{"compound": "LaPd4Sn2", "space_group": "P4_2/mnm", "system": "(001) surface, film 10.6 angstroms in thickness", "method": "HISS", "remark": "doubtful: it includes the strain energy of another functional's geometry", "surface energy [J/m²]": 1.3}
{"compound": "CuIn4", "space_group": "C2/m", "system": "neutral interstitial C, In-rich limit, 30-atom supercell", "method": "r²SCAN", "remark": "doubtful: the cell may not be fully relaxed", "E_f [eV]": 2.9}
{"compound": "Ga6Se5S", "system": "two-dimensional structure", "method": "HISS", "remark": "doubtful", "CBM depth below vacuum [eV]": 3.3}
{"compound": "filled skutterudite SrPt4Ge12", "system": "Al-for-Ge substitution, sublattice concentration 1/24", "method": "HSE", "remark": "doubtful: this method may have relaxed the cell to another structure than the given one", "D(E) averaged from about 0.4 eV below to about 0.4 eV above EF [states/eV per atom]": 0.401}
{"compound": "Pt8In2P", "space_group": "Cmmm", "system": "Ga-for-In substitution, sublattice concentration 1/6", "method": "SevenNet-l3i5 (machine-learned potential)", "substitution energy [eV]": -0.2}
{"compound": "La6ZnIn", "space_group": "I4/mmm", "system": "(100) surface, 10.6 Å film", "method": "GGA-PBEsol", "surface energy [J/m²]": 0.8}
{"compound": "Ru7IrSi8", "space_group": "Fmmm", "system": "neutral Ru vacancy (site 3 of 3), 32-atom cell", "method": "GGA-PBEsol", "remark": "doubtful", "D(E) averaged from about 0.4 eV below to about 0.4 eV above EF [states/eV per atom]": 0.198}
{"compound": "BaTiRhP2", "space_group": "I-4m2", "method": "GGA-PBEsol", "D(E) averaged from about 0.4 eV below to about 0.4 eV above EF [states/eV per atom]": 0.475}
{"compound": "YSc4AlN6", "space_group": "C2/m", "method": "r²SCAN", "lattice parameter a [Å]": 10.04, "unit cell dimension b [Å]": 4.552, "c-axis length [Å]": 6.381, "calculated density [g/cm^3]": 4.554, "mean nearest-neighbour (NN) spacing [Å]": 2.194, "lattice angle β of the conventional cell [degrees]": 108.3}
{"compound": "Al", "space_group": "I4/mmm", "method": "LDA", "remark": "doubtful", "D(E) averaged from about 0.4 eV below to about 0.4 eV above EF [states/eV per atom]": 0.379}
{"compound": "Hf2Nb2CN3", "space_group": "P4/mmm", "system": "neutral Hf-on-Nb antisite, 32-atom cell", "method": "HSE03", "D(E) averaged from about 0.4 eV below to about 0.4 eV above EF [states/eV per atom]": 0.342}
{"compound": "SrCuGe", "space_group": "P-6m2", "system": "(11-20) surface, film 12.5 angstroms in thickness", "method": "r2SCAN+D3(BJ)+SOC", "remark": "doubtful", "D(E) averaged from about 0.2 eV below to about 0.2 eV above EF [states/eV per atom]": 0.496}
{"compound": "AsP", "space_group": "R-3m", "method": "HSEsol", "calculated energy gap [eV]": 0.0, "experiment": "P0.5As0.5 (alloy, Cmce): band gap 0.26 eV (absorption edge from polarised infrared reflection)"}
{"compound": "A15 V3Pt", "space_group": "Pm-3n", "system": "Sn substituting for Pt, 1 in 8", "method": "r²SCAN", "substitution energy [eV]": 1.5}
{"compound": "ScZrTe", "space_group": "P4/nmm", "system": "(101) surface, film 10.9 angstroms in thickness", "method": "mBEEF", "remark": "doubtful: it includes the strain energy of another functional's geometry", "surface energy [J/m²]": 1.4}
{"compound": "ordered WSe0.5Te1.5", "space_group": "P2_1/m", "method": "LDA", "calculated energy gap [eV]": 0.8}
{"compound": "VMoNbS6", "system": "neutral S vacancy (next to 1 Nb and 2 V) in a sheet, 27-atom cell, from the pure elements", "method": "LDA", "remark": "doubtful: it includes the strain energy of another functional's geometry", "E_f [eV]": 2.0}
{"compound": "Cu2HgSnSTe3", "space_group": "Cm", "method": "GGA-PBEsol", "D(E) averaged from about 0.4 eV below to about 0.4 eV above EF [states/eV per atom]": 0.157}
{"compound": "LiSbS", "space_group": "P2_1/m", "system": "(010) surface, film 10.9 angstroms in thickness", "method": "PET-OMAD-S (machine-learned potential)", "remark": "doubtful: the cells may differ in a second way, such as a distortion that only some of them made, so their differences needn't come from the stated change", "surface energy [J/m²]": 0.4}
{"compound": "Zn6SSe5", "space_group": "Pmm2", "system": "neutral vacant Se site (site 3 of 3), 24 atoms per supercell", "method": "r2SCAN+D3(BJ)", "calculated width of the largest electronic gap close to EF [eV]": 1.596, "calculated E_gap (HOMO-LUMO) [eV]": 1.596}
{"compound": "PbSnSeTe", "space_group": "P2/m", "method": "GGA-PBEsol", "volume per atom [Å3/atom]": 30}
{"compound": "Ba4SbBiO", "space_group": "I4mm", "system": "Te-for-Sb substitution, sublattice concentration 1/5", "method": "HSE", "highest spin moment of any atom [Bohr magnetons]": 0.014}
{"compound": "Nb2MoCN2", "space_group": "P3m1", "system": "Hf-for-Nb substitution (next to 3 C and 3 N), sublattice concentration 1/8", "method": "HSEsol+SOC", "D(E) averaged from about 0.4 eV below to about 0.4 eV above EF [states/eV per atom]": 0.198}
{"compound": "BaIr2Sn2", "space_group": "Cmme", "system": "Rh substituting for Ir (4-fold site), 1 in 12", "method": "optB88-vdW", "remark": "doubtful: it includes the strain energy of another functional's geometry", "substitution energy [eV]": -0.5}
{"compound": "Co3Pt4Cu", "space_group": "P4/mmm", "method": "HSE", "remark": "doubtful: it includes the strain energy of another functional's geometry", "heat of formation [eV per atom]": -0.4}
{"compound": "LaCoGeN", "space_group": "P4/nmm", "system": "neutral interstitial O, 32 atoms per supercell", "method": "r²SCAN", "D(E) averaged from about 0.4 eV below to about 0.4 eV above EF [states/eV per atom]": 0.375}
{"compound": "Ni2Cu3AlIn4", "space_group": "Cm", "method": "GGA-PBEsol", "heat of formation [eV per atom]": -0.1}
{"compound": "TaAsO5", "system": "(100) surface slab, roughly 10 angstroms thick, using the ordered phase's crystallographic axes, outermost oxygen atoms replaced by selenium", "method": "sX-LDA", "calculated smallest valence-to-conduction band gap at the same k-point [eV]": 1.276}
{"compound": "RbK2Tl3I6", "space_group": "C2/m", "method": "PET-OMAD-S (machine-learned potential)", "heat of formation [eV per atom]": -1.1}
{"compound": "NaSrAs", "space_group": "F-43m", "system": "(110) surface, film 12.6 angstroms in thickness", "method": "HISS+SOC", "E_vac − E_VBM [eV]": 4.0}
{"compound": "ZrF4", "space_group": "P21/c", "system": "(001) surface, 7.7 Å film", "method": "HSE", "mean nearest-neighbour (NN) spacing [Å]": 1.991, "slab thickness between the outermost nuclei [Å]": 8.294, "shortest interatomic contact [Å]": 1.871}
{"compound": "ScOCl", "system": "Te-for-Cl substitution in a sheet, sublattice concentration 1/8", "method": "rSCAN", "remark": "doubtful: it includes the strain energy of another functional's geometry", "substitution energy [eV]": 3.3}